Computed values

At the HSE06@PBE level, a (110)-cut slab of CdS (cadmium sulphide) (about 10 Å thick, with Se for the outermost S) shows a VBM depth below vacuum of 6.27 eV.

According to DFT (PBEsol), hexagonal Ga2 In1 P3 [P63mc] has a computed maximum gap around the Fermi energy of 0.875 eV and a computed E_LUMO − E_HOMO of 0.875 eV.

According to r2SCAN meta-GGA, rutile hafnia has a computed maximum gap around the Fermi energy of 4.527 eV and a computed E_LUMO − E_HOMO of 4.527 eV. When HfO2 (P21/c) is measured, the band gap is 5.9 eV.

At the DFT (PBE) level, the (110) surface of tetragonal Nb1 Pd1 Y1 [I4mm] (11.4 Å film) (remark: doubtful: it includes the strain energy of another functional's geometry) shows a γ_surf of 1.27 J/m².

According to MACE-MPA-0 (machine-learned potential), ZnHgTe2 [P-4m2] has a bulk modulus of 38 GPa.

According to MACE-MPA-0 (machine-learned potential), monoclinic Hg2 S2 Se1 Te1 Zn2 [Pm] has a V/N of 26.8 Å³ per atom.

According to DFT (PBE), the (010) surface of monoclinic Al3 N4 Y1 [Cm] (8.2 Å film) has a computed band gap of 1.89 eV.

At the DFT (PBE) level, the (11-20) surface of hexagonal Cr1 Mo3 N4 [P-6m2] (7.0 Å film) (remark: doubtful) shows a γ_surf of 2.21 J/m².

According to rev-vdW-DF2, a 2D sheet of tetragonal Li1 O2 Sb1 [P4mm] (1 layer) has a cleaving energy of 0.19 J/m².

At the DFT-LDA level, the (110) surface of monoclinic NbAs2 (niobium diarsenide) [C2/m] (9.3 Å film) shows an E_vac − EF of 5.13 eV.

At the DFT (PBEsol) level, a neutral N vacancy (next to 4 Si) in GeSi5N8 [R-3m] (28-atom cell, from the pure elements) (remark: doubtful: it includes the strain energy of another functional's geometry) shows a ΔEf of 5.24 eV.

According to PBEsol0, the (11-20) surface of trigonal Al1 As1 In1 Sb1 [P3m1] (6.6 Å film) has a VBM depth below vacuum of 5.87 eV.

At the PBE+D3(BJ) level, a sheet of InGaSe2 [R3m] (2 layers) shows a cleaving energy of 0.32 J/m².

At the r2SCAN meta-GGA level, tetragonal Ir1 O6 W1 [P4/mmm] shows a lattice parameter a of 5.353 Å and a lattice constant c of 3.776 Å.

At the PBE+D3(BJ) level, Sb2Se3 [Pnma] shows a lattice parameter a of 11.68 Å, a lattice constant b of 3.989 Å, a lattice constant c of 11.31 Å, a density of 6.056 g/cm3, a mean nearest-neighbor separation of 2.692 Å and an avg. NN distance (Se) of 2.699 Å. Measurements on it find a = 11.77, b = 3.962, c = 11.62 Å (diffraction, on the paper's own axes) and a density of 5.81 g/cm³ (orthorhombic).

At the DFT-LDA level, a phosphorus substitutional on selenium (PSe) (site 7 of 8) in monoclinic Mo1 Se8 Ta3 [Cm] (6.25% P) (remark: doubtful: the cells may differ in a second way, such as a distortion that only some of them made, so their differences needn't come from the stated change) shows a DOS near EF (about ±0.4 eV) of 0.573 states/eV per atom.

According to PET-OMat-S (machine-learned potential), neutral germanium on the silicon site (GeSi) (site 1 of 5) in orthorhombic Ge1 Mo1 Si7 W3 [Pmm2] (24-atom cell, from the pure elements) has a ΔEf of 0.74 eV.

According to DFT (PBEsol), monoclinic Nb1 Pt2 S1 Se7 Ta1 [Pm] (remark: doubtful: it includes the strain energy of another functional's geometry) has an enthalpy of formation of -0.56 eV atom⁻¹.

At the HSE06@PBE level, the (010) surface of orthorhombic Cd1 S1 Se1 Zn1 [Pmc21] (7.0 Å film) shows an E_vac − E_CBM of 3.75 eV.

At the rVV10 level, a substitutional phosphorus dopant (PC) in orthorhombic C (carbon) [Fmmm] (1 in 48) (remark: doubtful: the cells may differ in a second way, such as a distortion that only some of them made, so their differences needn't come from the stated change) shows a substitution energy E_sub of 3.54 eV.

At the optB88-vdW level, the (001) surface of rock-salt ZrN [Fm-3m] (4.6 Å film) (remark: doubtful: it includes the strain energy of another functional's geometry) shows a γ_surf of 1.72 J/m².

At the DFT (PBEsol) level, the (11-20) surface of trigonal Al1 Ga1 In2 Sb4 [P3m1] (11.2 Å film) shows a γ_surf of 0.40 J/m².

According to DFT (PBEsol), the (110) surface of monoclinic MgV2O6 (magnesium metavanadate) [C2/m] (6.5 Å film) has a γ_surf of 0.48 J/m².

At the DFT (PBEsol) level, the (11-20) surface of trigonal Cr1 Se2 Ti1 [P-3m1] (3.6 Å film) shows a γ_surf of 0.51 J/m².

According to PET-OMat-S+D3(BJ) (machine-learned potential), a zinc substitutional on gallium (ZnGa) (site 1 of 3) in trigonal Ga3 In1 Te4 [P3m1] (1 in 12) has a substitution energy E_sub of 0.34 eV.

According to r2SCAN meta-GGA, a neutral aluminum vacancy (VAl) (next to 3 As and 1 Sb) in trigonal Al3 As2 Sb1 [P3m1] (54-atom cell, from the pure elements) (remark: doubtful) has a ΔEf of 3.63 eV.

According to r2SCAN meta-GGA, ZnSnAsSb [R3m] has a computed band gap of 0.15 eV.

According to HSE06@PBE, the (11-20) surface of trigonal Cd1 Mg1 S1 Se1 [P3m1] (8.4 Å film) has a VBM depth below vacuum of 6.66 eV.

At the r2SCAN meta-GGA level, the (11-20) surface of hexagonal Bi1 In2 [P-6m2] (10.9 Å film) (remark: doubtful: it includes the strain energy of another functional's geometry) shows a γ_surf of 0.28 J/m².

According to DFT-LDA, a lithium substitutional on nickel (LiNi) in tetragonal Co1 Fe2 Ni1 [P4/mmm] (12.5% Li) has a lattice parameter a of 2.845 Å, a lattice constant c of 5.225 Å, an average nearest-neighbor distance at the 14-coordinate dopant site of 2.553 Å and a volume change per atom of -0.105 %.

At the DFT (PBE) level, cubic Al4 As1 Sb3 [P-43m] shows an electron effective mass m* of 0.17 m₀.

According to MACE-MPA-0 (machine-learned potential), the (100) surface of ZrTiSi2 [Pmn21] (7.5 Å film) has a γ_surf of 1.87 J/m².